Computed values

| Crystal | Symmetry | observed | Theory | Result |
|---|---|---|---|---|
| cubic LuNi₄In | F4̄3m | - | DFT (PBE) | volume 14 Å³ per atom |
| hexagonal Mn₂Ni₃Ge₃ | P6₃/mcm | - | r2SCAN meta-GGA | energy of formation -0.2 eV per atom |
| rhombohedral Au₂HgIn₂Sn | R3m | - | r2SCAN meta-GGA | net moment 0.0 μB per atom |
| tetragonal Li₂MnCl₅ | I4/m | - | r2SCAN+U+rVV10 | volume 20 Å³ per atom |
| Ta2ReRh | Fm-3m | - | r2SCAN meta-GGA | volume 16 Å³ per atom |
| orthorhombic CaMgH₄ | Cmc2₁ | - | r2SCAN meta-GGA | calculated band gap 3.1 eV |
| rhombohedral FeAl₃O₆ | R3 | - | r2SCAN+U | volume 9 Å³ per atom |
| orthorhombic lithium iron nitride | Ibam | - | DFT (PBE) | density 3.18 g/cm³; energy above competing phases -55 meV/atom; cohesive energy 3.83 eV/atom |
| MnBr2 | I-42d | MnBr2 (P-3m1): formation enthalpy -92 kcal/mol (298 K, from Mn(s) and liquid Br2, evaluated from literature data) | r2SCAN+U+rVV10 | energy of formation -1.2 eV per atom |
| monoclinic NiScF₆ | C2 | - | r2SCAN+U | largest atomic moment 0.92 μB; magnetisation 0.12 T; lead of parallel spins over the best other order 1 meV per magnetic atom |
| V3Al | Pm-3n | - | DFT (PBE) | density 5.38 g/cm³; energy above competing phases 6 meV/atom; cohesive energy 5.03 eV/atom; states at Fermi level 1.95 per eV per atom |
| trigonal cesium hexafluoroiridate(IV) | P3̄m1 | - | r2SCAN meta-GGA | energy of formation -2.4 eV per atom |
| rhombohedral cesium manganese trichloride | R3̄m | volume 27.94 Å³/atom (diffraction) | r2SCAN+rVV10 | volume 27 Å³ per atom |
| tetragonal Cs₂Fe₂TiO₅ | P4̄2₁m | - | r2SCAN+U | calculated band gap 2.9 eV |
| cubic Ba₃SrO₄ | Pm3̄m | - | r2SCAN meta-GGA | bulk modulus 79 GPa |
| Mo2SiS6 | Aem2 | - | r2SCAN+rVV10 | calculated band gap 1.6 eV |
| orthorhombic Ba₂SnTe₃ | Imm2 | - | r2SCAN+rVV10 | volume 40 Å³ per atom |
| tetragonal CaBe₅N₄ | I4̄ | - | HSE06 hybrid DFT | calculated band gap 4.0 eV |
| orthorhombic LiBaPt₃Ga | Amm2 | - | r2SCAN meta-GGA | energy of formation -0.7 eV per atom |
| tetragonal K₄TeO₅ | I4 | - | r2SCAN+rVV10 | energy of formation -1.7 eV per atom |
| monoclinic MgBe₂H₆ | C2 | - | HSE06 hybrid DFT | calculated band gap 6.3 eV |
| rhombohedral Eu₃(BO₃)₂ | R3̄ | Eu3(BO3)2 (rhombohedral, R-3c): density 6.31 g/cm³ (single crystal) | r2SCAN meta-GGA | density 6.30 g/cm³; energy above competing phases 65 meV/atom; cohesive energy 6.25 eV/atom; states at Fermi level 0.19 per eV per atom |
| orthorhombic Mg₃Co₄Ge₄ | Immm | - | r2SCAN meta-GGA | largest atomic moment 1.40 μB; magnetisation 0.00 T; size of the spin polarisation at Fermi level 0.0 %; lead of parallel spins over the best other order -37 meV per magnetic atom |
| rhombohedral BaLu₂HfO₆ | R3 | - | HSE06 hybrid DFT | calculated band gap 6.1 eV |